Simulation summary

Calculations on Co2NiCu3Sn6 (space group R-3) (at 8 GPa) with DFT (PBEsol) yield a density of states within about 0.4 eV of the Fermi energy of 0.514 states/eV per atom.
With PET-OMat-S (machine-learned potential), we obtain for Ta3Tl (space group P4/mmm) (at 3 GPa) an atomic volume of 18.9 Å³ per atom.
Calculations on GaAl2NiSr2 (space group P-6m2) with BLYP yield an enthalpy of formation of -0.45 eV/atom.
With DFT (r2SCAN), we obtain for PbAlBHfSe6 (space group R3) a static ε_r of 19.6.
Calculations on PdZr3 (space group Pm-3n) with hybrid DFT (HSE06) yield a density of states within about 0.2 eV of the Fermi energy of 0.882 states/eV per atom.
Calculations on BaMg4Pb2Si (space group P4/mmm) with hybrid DFT (HSE06) yield a compression modulus of 42 GPa.
Calculations on Ni2ReTi3 (space group P4/mmm) (ε_[100] = -1.5%, uniaxial) with hybrid DFT (HSE06) yield a calculated band gap E_g of 0.00 eV.
With DFT (r2SCAN), we obtain for Mg6GaAl (space group Amm2) a calculated band gap E_g of 0.00 eV.
With r2SCAN+rVV10, we obtain for Zn2Pt2IrNiTa2 (space group C222) (ε_biax = -0.8% in the (001) plane) a density of states within about 0.2 eV of the Fermi energy of 0.579 states/eV per atom, an energy difference ΔE with respect to the unstrained lattice of 2.410 meV atom⁻¹ and a mean in-plane stress σ_∥ (positive = tensile) of -3.438 GPa.
Calculations on ZrSn2Se6 (space group R-3) ((0001) biaxial strain, ε_∥ = -3.6%, ε_⊥ = 0) with HSE06+D3(BJ) yield a calculated band gap E_g of 0.80 eV.
With hybrid DFT (HSE06), we obtain for Ni2Ti2GeSi (space group R3m) a calculated band gap E_g of 0.94 eV.
With hybrid DFT (HSE06), we obtain for YB (space group R-3m) a density of states within about 0.2 eV of the Fermi energy of 0.650 states/eV per atom and an average Fermi velocity of 3.738 10⁵ m/s.
With WC, we obtain for ZrAg2P2 (space group P-3m1) a lowest zone-centre optic mode frequency (negative when imaginary) of 100.3 cm⁻¹.
Calculations on zincblende CdSe (ε_biax = +2% in the (110) plane) with DFT (PBEsol) yield an atomic volume of 28.8 Å³ per atom. In experiments on unstrained CdSe (P63mc), the volume is 28.05 Å³/atom (diffraction).
Calculations on Al5Ag3 (space group Amm2) with r2SCAN+SOC yield a density of states within about 0.2 eV of the Fermi energy of 0.306 states/eV per atom.
With hybrid DFT (HSE06), we obtain for AlGa2MgLa (space group I-4m2) a calculated band gap E_g of 0.00 eV.
Calculations on CaThBr6 (space group C2/m) with rVV10 yield a lowest zone-centre optic mode frequency (negative when imaginary) of 25.87 cm⁻¹.
Calculations on Al3GaP2AsSb (space group Pmm2) with HISS yield a v_L (polycrystal) of 6.246 km/s, a polycrystalline shear wave velocity of 3.608 km/s and a θ_D from elastic constants of 420.6 K.
With vdW-DF2, we obtain for ordered GaTe0.25S0.75 (space group P3m1) ((0001) biaxial strain, ε_∥ = -2.25%, ε_⊥ = 0) an energy difference ΔE with respect to the unstrained lattice of 8.964 meV atom⁻¹ and a mean in-plane stress σ_∥ (positive = tensile) of -2.377 GPa.
With hybrid DFT (HSE06), we obtain for Sn2Pb2TeS2Se (space group Cm) (remark: doubtful) a directionally averaged hole effective mass (harmonic mean) of 0.114 m_e.
Calculations on Hf2N2O (space group I4/mmm) with DFT-LDA yield a calculated band gap E_g of 1.88 eV.
With hybrid DFT (HSE06), we obtain for Al3P2As (space group Imm2) a calculated band gap E_g of 2.15 eV.
With hybrid DFT (HSE06), we obtain for KIF (space group I4/mmm) an enthalpy of formation of -1.84 eV/atom.
Calculations on ordered Ta0.5Nb0.5Co3 (space group Fm-3m) with PET-OMat-S (machine-learned potential) yield a lowest zone-centre optic mode frequency (negative when imaginary) of 91.47 cm⁻¹.